DFT results

Formula, Space group, System, Functional, Remark, Result, lab value
Mg4CdO5, R-3m, -, DFT (PBE), -, cell volume per atom 10.4 Å³ per atom, -
AlW2VO8, P2/c, -, r2SCAN meta-GGA, -, maximum local spin moment 1.890 μ_B, -
zinc-blende GaN, F-43m, +1% biaxial strain in the (001) plane, optB88-vdW, -, calculated band gap 1.43 eV, "unstrained GaN (zincblende, F-43m): band gap = 3.3 eV (low temperature)"
W2S3Se, -, "nanosheet, uniaxial strain εyy = -0.5%, y in-plane and ⊥ shortest lattice vector", optB88-vdW, doubtful, ionization energy 5.53 eV, -
Zn3TlPAs2, P-6m2, -, PET-OMAD-S (machine-learned potential), -, ΔEf -0.02 eV/atom, -
V10Ge3Si3, Fmm2, -, DFT (PBE), -, cell parameter a 4.814 Å; b-axis length 13.38 Å; unit-cell parameter c 13.43 Å, -
calcium hexaboride, Pm-3m, -, DFT-LDA, -, lowest zone-center optical phonon frequency (negative if imaginary) 123.2 1/cm, -
CaCu2Ge2, I4/mmm, -, DFT-LDA, -, ΔEf -0.44 eV/atom, -
h-BN, P63/mmc, +0.5% biaxial strain in the (0001) plane, HSE06@PBE, -, calculated lowest direct band-gap energy E_dir 4.774 eV, "BN (hexagonal (h-BN), P63/mmc): smallest direct gap = 6.4 eV (film, 300 K, photocurrent spectroscopy)"
zinc tungstate, F-43m, lattice parameters set to ZnTeO4 values, MACE-MPA-0+D3(BJ) (machine-learned potential), -, Voigt–Reuss–Hill shear modulus 9.95 GPa; Young's modulus (Voigt–Reuss–Hill average) 28.10 GPa; stiffness matrix element C11 60.90 GPa; stiffness matrix element C12 49.38 GPa; stiffness matrix element C44 14.36 GPa; Poisson's ratio νH in the Hill approximation 0.412, -
WMo2N3, Cmc21, 10 GPa, DFT (PBEsol), -, "near-Fermi-level density of states (DOS, window half-width ≈ 0.4 eV) 0.438 states/eV per atom", -
Lu2YAlO6, I4/m, lattice parameters set to Lu2ScAlO6 values, DFT (PBE), doubtful, direction-averaged hole mass mh (harmonic mean) 1.775 m_0, -